First-principles data

| Formula | Symmetry | Case | experiment | Method | Remark | Average volume per atom [Å³ per atom] |
|---|---|---|---|---|---|---|
| cubic TiS₂ | - | - | TiS2 (C2/m): volume = 39.12 Å³/atom (diffraction) | PET-OMAD-S+D3(BJ) (machine-learned potential) | - | 17.3 |
| trigonal GeTiS₂Te₂ | P3̄m1, trigonal | - | - | BEEF-vdW | - | 24.8 |
| monoclinic Cs₂U₂O₇ | C2/m, monoclinic | biaxially strained by +1.5% in the (001) plane | - | r²SCAN | - | 20.2 |
| monoclinic CoPtAl₂ | P2₁, monoclinic | +1.5% strain applied along the [100] axis | - | HSE06 | doubtful | 13.8 |
| BaSrCo4P8 | P4/mmm | - | - | PBEsol | - | 16.5 |
| La4Ni6Au2SiGe7 | I-42m | - | - | SG4 | - | 17.3 |
| tetragonal Al₂GeSe | I4̄2d, tetragonal | biaxially strained by -0.8% in the (001) plane | - | PBEsol | - | 23.6 |
| orthorhombic YLu₂TaO₇ | Cmcm, orthorhombic | - | - | HSE06 | - | 12.8 |
| orthorhombic HoSCl | Pmmn, orthorhombic | - | - | MACE-MPA-0+D3(BJ) (machine-learned potential) | - | 26.0 |
| orthorhombic K₃AuGe₄ | Pmmn, orthorhombic | - | volume = 30.13 Å³/atom (diffraction) | PBEsol | - | 29.6 |
| trigonal CsHgTlCl₆ | P312, trigonal | +3% strain applied along the [112̄0] axis | - | PBEsol | - | 34.4 |
| tetragonal LaNiGa₃ | I4mm, tetragonal | - | - | r²SCAN | - | 18.7 |